Computed values

| compound | space group | functional | volume [Å³/atom] | expt. |
|---|---|---|---|---|
| rhombohedral InGaAl3P5 | #160 | DFT (PBEsol) | 21.3 | - |
| orthorhombic Ta5Rh | #65 | DFT (PBEsol) | 16.9 | - |
| tetragonal Li2TlAsS4 | #121 | r2SCAN meta-GGA | 22.7 | - |
| CoPt3Al4 | Im-3m | r2SCAN meta-GGA | 13.8 | - |
| tetragonal Zr2TiO6 | #136 | DFT (PBEsol) | 11.9 | - |
| tetragonal Sr4Ru2CoNiSi4 | #121 | r2SCAN meta-GGA | 24.1 | - |
| tetragonal VP | #109 | r2SCAN meta-GGA | 13.2 | VP (P63/mmc): volume = 13.62 Å³/atom (diffraction) |
| orthorhombic Cr2Fe | #69 | SevenNet-0 (machine-learned potential) | 11.4 | - |